DFT results

Q: What does OFR2 give for Nd2O3 (space group P-3m1)?
A: The largest spin moment on one atom is 2.254 μB.
In the lab, it shows an ordered moment of 1.87 μB (trigonal A-type, ceramic, for Nd, 0.28 K, neutron powder diffraction).

Task: estimate the MACE-MPA-0 (machine-learned potential) result for Zr4Ni (space group I4/m, no. 87).
Answer: bulk modulus 105 GPa

Task: estimate the hybrid DFT (HSE06) result for MgTaPt2 (space group P4/mmm, no. 123) (remark: doubtful: it includes the strain energy of another functional's geometry).
Answer: formation energy -0.9 eV/atom

Task: estimate the HSE12 result for Sc2Ag2Cu2InGa (space group P-4m2) (1 + 1 superlattice).
Answer: density of states within about 0.4 eV of the Fermi level 0.259 states/eV per atom, shear modulus (Hill average) 35.53 GPa, Young's modulus (Hill average) 95.17 GPa, Poisson's ratio (Hill average) 0.339, longitudinal speed of sound in a polycrystal 4.421 km/s and transverse speed of sound in a polycrystal 2.180 km/s

Task: estimate the MACE-MPA-0 (machine-learned potential) result for MnFeCo2Ge2 (space group Pmc21) (1 + 1 superlattice).
Answer: volume 13 Å³/atom

Q: What does revTPSS give for wurtzite-derived Zn2SbN3 (space group Cmc21) (remark: doubtful: the gap is so narrow that the bands may be inverted)?
A: The mean electron effective mass is 0.05 m_e.

Task: estimate the PET-MAD-S 1.6 (machine-learned potential) result for HfZrCu2SnSiP2 (space group Pmm2, no. 25) (1/1 superlattice).
Answer: elastic Debye temperature 405.1 K

Task: estimate the DFT (LDA) result for Sr2AlInBi4 (space group Pmma) (2 + 2 superlattice) (remark: doubtful: it includes the strain energy of another functional's geometry).
Answer: formation energy -0.5 eV/atom

Task: estimate the r2SCAN-L result for Ni2B (space group I4/mcm, no. 140).
Answer: density of states within about 0.4 eV of the Fermi level 0.653 states/eV per atom

Task: estimate the hybrid DFT (HSE06) result for NiRuAl3 (space group Cmmm, no. 65) (1/1 superlattice).
Answer: calculated band gap 0.0 eV

Q: What does PBE0 give for Rb2InGaAs2H2 (space group P3m1, no. 156) (3/3 superlattice)?
A: The calculated band gap is 1.8 eV.

Task: estimate the LAK result for Ti2TaVN2 (space group P4mm, no. 99).
Answer: density of states within about 0.4 eV of the Fermi level 0.488 states/eV per atom

Q: What does hybrid DFT (HSE06) give for NaSbSe2 (space group R-3m, no. 166)?
A: The calculated band gap is 1.2 eV.
In experiments on NaSbSe2 (Fm-3m), the band gap is 1.3 eV (298 K, approximate).

Q: What does hybrid DFT (HSE06) give for B2 PdCu (space group Pm-3m)?
A: The density of states within about 0.4 eV of the Fermi level is 0.381 states/eV per atom.

Q: What does DFT (r2SCAN) give for Hf2Ti2Fe3Ir (space group P4mm, no. 99) (2/2 superlattice) (remark: doubtful)?
A: The formation energy is -0.4 eV/atom.

Q: What does HSE06+D3(BJ) give for TiSnS4 (space group C2/m, no. 12) (remark: doubtful: it includes the strain energy of another functional's geometry)?
A: The formation energy is -1.0 eV/atom.